Simulation summary

Compound, Space group, System, Theory, Remark, V/N [A^3/atom], lab value
copper indium iodide (CuInI4), I-4, -, PET-OMat-S+D3(BJ) (machine-learned potential), -, 36.5, -
lanthanum silver gold silicide (La2Ag3AuSi4), C222, -, GGA-PBEsol, -, 19.1, -
Ti3TaMoAl intermetallic, I4/mmm, -, OFR2, -, 16.3, -
TaRuFe4, F-43m, -, r²SCAN, -, 13.0, -
lead sulfide (Pb6S5), C2/m, -1% isotropic strain within the (001) plane, PET-OMAD-S (machine-learned potential), -, 26.6, -
KNa2Sb, Fm-3m, -, DFT-LDA, -, 26.6, -
Na3F2Cl, P-3m1, -, r²SCAN, -, 15.0, -
tungsten zirconium silicide (WZrSi2), P21/m, -, HSE12s, -, 15.6, -
Nb6MoRh intermetallic, Cmmm, -, HSE, -, 16.8, -
RbAg3Te2, P-3m1, -, r²SCAN, -, 36.6, RbAg3Te2 (C2/m): volume = 28.47 Å³/atom (diffraction)
lead mercury sulfide (PbHgS2), P3m1, -, GGA-PBEsol, -, 29.5, -
cesium silver carbide (CsAgC2), C2/m, -, PET-OMAD-S (machine-learned potential), -, 29.4, -
zinc(II) oxide, -, -, PET-OMat-S+D3(BJ) (machine-learned potential), -, 12.1, volume = 11.80 Å³/atom (diffraction)
RhCu2Al4 intermetallic, Cmmm, -, PET-OMat-S (machine-learned potential), -, 14.5, -
LaNbO4, I41/a, -, r²SCAN, -, 14.1, LaNbO4 (C2/c): volume = 13.85 Å³/atom (diffraction)
BaZnSbH, P3m1, -, GGA-PBEsol, -, 22.4, -
SrCaAu2 intermetallic, Amm2, -, PET-OMat-S (machine-learned potential), -, 28.1, -
In4NAs3, Amm2, -1.5% isotropic strain within the (001) plane, MACE-MPA-0 (machine-learned potential), -, 25.3, -
Mg2CdZn2Se5, R3m, -, PBEsol+D3(BJ), -, 24.7, -
Mg6ZnO7, I4/mmm, +0.8% biaxial strain in the (110) plane, rigid-ion Morse (force field), -, 9.6, -
cesium potassium bromide (CsK2Br3), P-3m1, -, mBEEF, -, 40.9, -
hafnium mononitride, P63/mmc, -, SCAN, -, 11.4, HfN (Fm-3m): volume = 11.53 Å³/atom (diffraction)
Ba2Y2LiAg3 intermetallic, I4mm, -, GGA-PBEsol, -, 27.5, -
CoAl2 intermetallic, I4/mmm, -, PET-OMAD-S (machine-learned potential), -, 12.6, -
theta-aluminium oxide, -, external pressure of 6 GPa, rigid-ion Morse (force field), -, 8.7, Al2O3 (C2/m) at ambient pressure: volume = 9.37 Å³/atom (diffraction)
AlGa2NAs2, Imm2, -, r²SCAN+D3(BJ)-ATM, -, 17.9, -
HfFe4Pd intermetallic, F-43m, -, r²SCAN, -, 13.7, -
GePb2Si2C4Sn, P1, -1% [001] uniaxial strain, PET-MAD-S 1.6 (machine-learned potential), -, 16.2, -
MnRu2Sn, Fm-3m, -, r²SCAN, not the ground state, 14.9, -
gallium bismuth selenide (GaBiSe2), C2/m, -, GGA-PBEsol, -, 25.1, -
Ni3In intermetallic, Pm-3m, -, HISS, -, 12.8, -
B7P2As3Sb2, R3m, -, r²SCAN, -, 14.3, -